Simulation summary

At the DFT (PBEsol) level, CaMg2Sb2 (P-3m1, No. 164) (+1% (0001) biaxial strain) (remark: without LO-TO splitting) shows a highest Γ-point phonon frequency of 242 cm⁻¹.
According to DFT-LDA, L21 YAu2In (remark: without LO-TO splitting) has a highest Γ-point phonon frequency of 158 cm⁻¹.
At the DFT (PBEsol) level, CsCl-type CsBr (under an applied pressure of 4 GPa) (remark: without LO-TO splitting) shows a highest Γ-point phonon frequency of 105 cm⁻¹. As measured, CsBr (Pm-3m) at ambient pressure has a highest zone-centre phonon of 76.39 cm⁻¹ (measured phonon dispersion).
According to r2SCAN meta-GGA, HfNb2CN2 (P-3m1) (remark: without LO-TO splitting) has a highest Γ-point phonon frequency of 655 cm⁻¹.
At the DFT-LDA level, zinc-blende BeSe (remark: without LO-TO splitting) shows a highest Γ-point phonon frequency of 520 cm⁻¹. Experiment gives BeSe (F-43m) a highest zone-centre phonon of 501 cm⁻¹ (film, Raman scattering).
According to revPBE, Ca2N (R-3m, No. 166) (-1.5% (0001) biaxial strain) (remark: without LO-TO splitting) has a highest Γ-point phonon frequency of 412 cm⁻¹.
At the DFT-LDA level, CoTe (P63/mmc, No. 194) (remark: without LO-TO splitting) shows a highest Γ-point phonon frequency of 252 cm⁻¹.
According to DFT (PBEsol), Ti (P6/mmm) (-0.5% biaxial strain in the (0001) plane) (remark: without LO-TO splitting) has a highest Γ-point phonon frequency of 225 cm⁻¹.
At the DFT (PBEsol) level, AuCu I (remark: without LO-TO splitting) shows a highest Γ-point phonon frequency of 204 cm⁻¹.
According to PET-OMAD-S (machine-learned potential), Ga3AlP4 (P-4m2, No. 115) (remark: without LO-TO splitting) has a highest Γ-point phonon frequency of 445 cm⁻¹.
According to MACE-MPA-0 (machine-learned potential), AlB2N2P (P3m1, No. 156) (remark: without LO-TO splitting) has a highest Γ-point phonon frequency of 995 cm⁻¹.
At the PET-MAD-S 1.6+D3(BJ) (machine-learned potential) level, LiAsCl6 (R-3) (remark: without LO-TO splitting) shows a highest Γ-point phonon frequency of 324 cm⁻¹.